Simulation summary

| compound | symmetry | system | method | remark | result | experiment |
|---|---|---|---|---|---|---|
| MoWS4 | P-6m2 | - | rev-vdW-DF2 | - | enthalpy of formation -1.0 eV atom⁻¹ | - |
| cubic double perovskite Sr₂NiWO₆ | - | - | GGA-PBEsol | - | maximum local spin moment 1.573 μ_B | Sr2NiWO6 (I4/m): ordered moment 1.9 μB (for Ni, give or take 0.2, at 1.5 K, by neutron diffraction, on a powder) |
| hexagonal V₄ZnPbC₂ | P6̄m2, No. 187 | - | GGA-PBE | - | enthalpy of formation -0.3 eV atom⁻¹ | - |
| orthorhombic VHf₂NbC₄ | Pmmm, No. 47 | -3% biaxial strain in the (001) plane | r²SCAN | doubtful | ΔE vs. the undeformed cell 41.07 meV atom⁻¹ | - |
| WRe | Cmmm | -1% biaxial strain in the (100) plane | GGA-PBEsol | - | V/N 15 Å^3/atom | - |
| trigonal Cr₂WMoN₄ | P3m1, No. 156 | P3m1 order with 4% unlike pairs | r2SCAN+rVV10 | doubtful: it includes the strain energy of another functional's geometry | relative energy vs. the P3m1 ordering with 9% heteroatomic pairs 12.78 meV atom⁻¹ | - |
| MgNiO2 | R-3m | - | PBEsol+U | - | maximum local spin moment 1.701 μ_B | - |
| wurtzite GaAs | P63mc | -1% biaxial strain in the (10-10) plane | GGA-PBE | - | frequency of the lowest Γ-point optical mode (negative values denote imaginary frequencies) 52.78 1/cm | - |
| orthorhombic Li₅PS₄Cl₂ | Amm2, No. 38 | -1% biaxial strain in the (001) plane | GGA-PBEsol | - | effective mass of electrons 1.20 m₀ | - |
| FeGe2V2O8 | P21/c | - | r²SCAN | - | maximum local spin moment 3.690 μ_B | - |
| B2 TiCu | Pm-3m | - | GGA-PBE | - | density 6.298 g/cm3; average distance from each atom to its closest neighbor 2.672 Å; a-axis length 3.086 Å; avg. NN distance at the Cu site (8 neighbors) 2.672 Å | TiCu (amorphous): density 6.25 g/cm³ |
| Co3NiSi8 | R-3m | - | GGA-PBE | - | enthalpy of formation -0.4 eV atom⁻¹ | - |
| monoclinic ScInGa₂Al₂N₆ | Cm, No. 8 | +0.5% biaxial strain in the (100) plane | MACE-MPA-0 (machine-learned potential) | - | ΔE vs. the undeformed cell 0.502 meV atom⁻¹; mean biaxial stress (tension positive) 1.285 GPa | - |
| monoclinic GaAlInP₃ | Cm, No. 8 | - | r²SCAN | - | harmonic average of the effective mass of holes over crystal directions 0.277 m₀; relative energy vs. the P3m1 ordering with 33% heteroatomic pairs -7.768 meV atom⁻¹ | - |
| orthorhombic Hf₃Nb₂WN₆ | Cmmm, No. 65 | at 10 GPa | GGA-PBE | - | computed bandgap energy 0.0 eV | - |
| rhombohedral CaMnO₂ | R3̄m, No. 166 | - | r2SCAN+rVV10 | not the ground state | net magnetic moment μ 1.2 μ_B/atom | - |
| LuMn3Fe4O12 | Immm | - | PBE+U | - | a-axis length 7.486 Å; unit-cell edge length b 7.503 Å; unit cell dimension c 7.514 Å | - |
| hexagonal TaB₂ | - | - | GGA-PBEsol | - | V/N 9 Å^3/atom | volume 8.98 Å³/atom (diffraction) |
| trigonal WMo₂S₄Se₂ | P3m1, No. 156 | +2.25% uniaxial strain along [1-100], other dimensions held | rev-vdW-DF2 | - | computed bandgap energy 0.4 eV | - |
| beta-Si₃N₄ | P6₃/m, No. 176 | - | PBE+D3(BJ) | - | average high-frequency dielectric constant 4.250 | electronic permittivity 4 |
| monoclinic BiSb₃Te₆ | Cm, No. 8 | +3% biaxial strain in the (100) plane, other dimensions held | PBE+D3(BJ) | doubtful | DOS within ~0.2 eV of E_F 0.059 states/eV per atom | - |
| orthorhombic MnFePtNi | Pmmm, No. 47 | -3% uniaxial strain along [001] | GGA-PBEsol | - | maximum distance from Pt to its first-shell neighbors 2.612 Å; mean strain normal to the load axis 1.230 % | - |
| cubic Ba₃GeSe₄ | Pm3̄m, No. 221 | on the lattice of Ba3GeS4 | GGA-PBEsol | - | frequency of the lowest Γ-point optical mode (negative values denote imaginary frequencies) -148.6 1/cm | - |
| monoclinic Pt₂S₂SeTe | Cm, No. 8 | -2% uniaxial strain along [100] | LDA | - | computed bandgap energy 0.0 eV | - |
| rhombohedral SnSeTe | R3m, No. 160 | - | LDA | - | DOS within ~0.2 eV of E_F 0.587 states/eV per atom; average electron speed at the Fermi level 6.890 10⁵ m/s | - |
| monoclinic PtNi₃Si₄ | Pm, No. 6 | +3% uniaxial strain along [010] | GGA-PBE | - | DOS within ~0.2 eV of E_F 0.284 states/eV per atom; ΔE vs. the undeformed cell 4.442 meV atom⁻¹; tension-positive uniaxial stress 3.860 GPa | - |
| Al2NP | P3m1 | -3% biaxial strain in the (0001) plane | PET-OMat-S (machine-learned potential) | - | ΔE vs. the undeformed cell 17.03 meV atom⁻¹; mean biaxial stress (tension positive) -6.363 GPa | - |
| As2SeTe2 | R3m | - | PBE+D4 | - | enthalpy of formation 0.0 eV atom⁻¹ | - |
| Hf2ZrO6 | P-3m1 | - | GGA-PBE | - | harmonic average of the effective mass of holes over crystal directions 0.715 m₀ | - |
| InN | F-43m | at 3 GPa | LDA | - | V/N 15 Å^3/atom | InN (P63mc) at ambient pressure: volume 15.39 Å³/atom (diffraction) |
| MoTe₂ | - | two-dimensional crystal | HSE | - | computed bandgap energy 1.7 eV | - |
| trigonal NbPbC₂ | P3̄m1, No. 164 | - | r²SCAN | doubtful: it includes the strain energy of another functional's geometry | enthalpy of formation 0.6 eV atom⁻¹ | - |